First-principles data

HSE06 gives Pb₂BiNbO₆ [No. 12] a volume of 15.0 Å³ per atom. AM05 gives SnCdS2 [P-3m1] a volume of 22.2 Å³ per atom. LC-ωPBE gives AgHg₂InTe₄ [No. 121] a volume of 32.8 Å³ per atom. SevenNet-0 (machine-learned potential) gives Ga₅N₂As₂Sb [No. 160] (+1% biaxial strain in the (0001) plane) a volume of 20.1 Å³ per atom. In experiments on CdSe (P63mc), the volume is 28.05 Å³/atom (diffraction). BLYP gives CdSe [No. 152] a volume of 27.7 Å³ per atom. When RbLiS (P4/nmm) is measured, the volume is 23.67 Å³/atom (diffraction). PBEsol predicts that RbLiS [No. 129] has a volume of 22.9 Å³ per atom. PET-MAD-S 1.6 (machine-learned potential) gives Nb₃W₅ [No. 229] a volume of 16.7 Å³ per atom. Measurements on ZnSiO3 (C2/c) find a volume of 11.05 Å³/atom (diffraction). BEEF-vdW predicts that ZnSiO3 [P-1] has a volume of 13.0 Å³ per atom. PBEsol predicts that Cs₃PS₃ [No. 160] (-0.75% uniaxial strain along [1-100]) has a volume of 32.5 Å³ per atom. SG4 gives AgZn₂GaTe₄ [No. 121] a volume of 28.8 Å³ per atom. r2SCAN+D3(BJ) gives Ba₂ZrPdO₆ [No. 225] a volume of 13.6 Å³ per atom. MS0 gives Zn₂Ge [No. 225] a volume of 17.5 Å³ per atom. When K2UO4 (I4/mmm) is measured, the volume is 17.62 Å³/atom (diffraction). HSE06 predicts that K₂UO₄ [No. 139] has a volume of 17.8 Å³ per atom. r2SCAN predicts that WPdCu [Cmcm] has a volume of 13.9 Å³ per atom. PBEsol predicts that CsRbAu₂Br₂F₄ [No. 8] has a volume of 27.4 Å³ per atom. HSE06 gives ZnIr₂Sn₂ [No. 164] a volume of 18.0 Å³ per atom. r2SCAN gives Al2NP [P3m1] a volume of 14.9 Å³ per atom. MS-PBEl gives Ti₂Co₃Al [No. 123] a volume of 12.8 Å³ per atom. As measured, ScIn3 (Pm-3m) has a volume of 22.18 Å³/atom (diffraction). r2SCAN gives ScIn₃ [No. 139] a volume of 23.0 Å³ per atom. r2SCAN+D3(BJ) predicts that Ba₂OsBiO₆ [No. 148] (-1.5% uniaxial strain along [1-100]) (remark: not the ground state; doubtful: the cells may differ in a second way, such as a distortion that only some of them made, so their differences needn't come from the stated change) has a volume of 15.2 Å³ per atom. Stillinger-Weber (force field) predicts that Cd4S3Te [P-4m2] has a volume of 26.9 Å³ per atom. PBEsol gives Ga₆AlN₇ [No. 119] a volume of 11.2 Å³ per atom. In the lab, GaNbO4 (C2) shows a volume of 12.59 Å³/atom (diffraction). AM05 predicts that GaNbO₄ [No. 13] has a volume of 10.8 Å³ per atom. AM05 gives MgGeN₂ [No. 156] (-1% uniaxial strain along [0001]) a volume of 11.9 Å³ per atom. PET-OMat-S (machine-learned potential) gives MgZnSn2As4 [I-4] (-1% biaxial strain in the (100) plane) a volume of 27.2 Å³ per atom. PET-OMat-S (machine-learned potential) gives SrCuPtSn₂ [No. 119] a volume of 23.9 Å³ per atom. r2SCAN predicts that Sn2GeSi [C2] has a volume of 27.7 Å³ per atom. BEEF-vdW gives Ta5VCN5 [P3m1] a volume of 10.7 Å³ per atom. PBEsol gives BaCo₂Cu [No. 8] a volume of 19.3 Å³ per atom. B3PW91 predicts that K₂MgSnTe₄ [No. 121] has a volume of 35.6 Å³ per atom. Measurements on BaAuSn3 (I4mm) find a volume of 27.75 Å³/atom (293 K, diffraction). PBEsol gives BaAuSn₃ [No. 107] a volume of 27.8 Å³ per atom. Measurements on unstrained Ba2RuInO6 (P-3m1) find a volume of 14.34 Å³/atom (diffraction). r2SCAN+D3(BJ)-ATM gives Ba₂RuInO₆ [No. 225] (+0.5% biaxial strain in the (111) plane) (remark: not the ground state) a volume of 13.9 Å³ per atom.